Calculated properties

* MoSeTe [R3m, No. 160], biaxial ε_∥ = -3%, (0001) plane: DFT-LDA calculated energy band gap 0.8 eV
* ordered Al₀.₂₅In₀.₇₅P₀.₅As₀.₂₅Sb₀.₂₅ [P1, No. 1]: HSE calculated energy band gap 1.2 eV
* CdSiF₆ [R-3, No. 148]: r²SCAN+D3(BJ)-ATM calculated energy band gap 6.0 eV
* wurtzite boron monophosphide, -0.8% uniaxial strain parallel to [11-20]: HSE calculated energy band gap 1.7 eV; vs experiment: unstrained BP (F-43m): band gap 2.0 eV (300 K)
* ordered InSe₀.₇₅S₀.₂₅ [R3m, No. 160], biaxial ε_∥ = +1%, (0001) plane: HSE06+D3(BJ) calculated energy band gap 1.1 eV
* L12 Pt₃Zr, biaxially strained by +1.5% in the (001) plane, cell otherwise fixed: r²SCAN+rVV10 calculated energy band gap 0.0 eV
* Na₂FrAsS₄ [I-42m, No. 121]: HSE calculated energy band gap 3.3 eV
* PtZrS₃Te [P3m1, No. 156], biaxial ε_∥ = +1%, (0001) plane: LDA (VWN) (remark: doubtful: the gap is so narrow that the bands may be crossed or inverted) calculated energy band gap 0.1 eV
* TaWMo2S8 [P3m1], +1.5% biaxial strain in the (0001) plane, other dimensions held: HSE06+D3(BJ) calculated energy band gap 0.0 eV
* ordered Rb₀.₅Na₀.₅MgAs [P4mm, No. 99], at the lattice parameters of KNaMg₂As₂: DFT-LDA calculated energy band gap 1.0 eV
* MgY2F8 [C2/m], +1.5% uniaxial strain along [010]: HSE calculated energy band gap 9.5 eV
* Mg₃Ba₃AsN₂H₃ [R3, No. 146]: GGA-PBEsol calculated energy band gap 1.3 eV
* Co₄Fe₃Ge [P4/mmm, No. 123], P = 8 GPa: r²SCAN+rVV10 calculated energy band gap 0.0 eV
* BiAgCuKCl₆ [R3, No. 146]: GGA-PBEsol calculated energy band gap 2.2 eV
* AgSr₂LiAs₂ [P-6m2, No. 187], at the lattice parameters of LiSr₂AgP₂: AM05 calculated energy band gap 0.4 eV
* Hg₂ZnAu₆Pt₃ [Cmm2, No. 35], biaxial ε_∥ = +2%, (100) plane: HSEsol calculated energy band gap 0.0 eV
* PtBaSO₆ [P312, No. 149]: GW (G0W0 from HSE06) calculated energy band gap 4.8 eV
* GeSi₂ [I-4m2, No. 119], biaxial ε_∥ = -3%, (001) plane: rMGGAC calculated energy band gap 0.8 eV
* OsNaRbO₄ [I-4, No. 82]: WC calculated energy band gap 1.2 eV
* Ti2HfBi [P4/mmm]: r²SCAN calculated energy band gap 0.0 eV
* P₂Sb₂S₃ [R-3m, No. 166]: rVV10 calculated energy band gap 0.0 eV
* ZnPt₂Sc [I4/mmm, No. 139], -2.25% uniaxial strain parallel to [100]: HISS calculated energy band gap 0.0 eV
* BaSiP₂O₈ [C2/m, No. 12], -1% uniaxial strain parallel to [010]: BLYP calculated energy band gap 5.7 eV
* Li₂RbF₃ [Immm, No. 71], at the lattice parameters of KLi₂F₃: DD-RSH-CAM calculated energy band gap 13.9 eV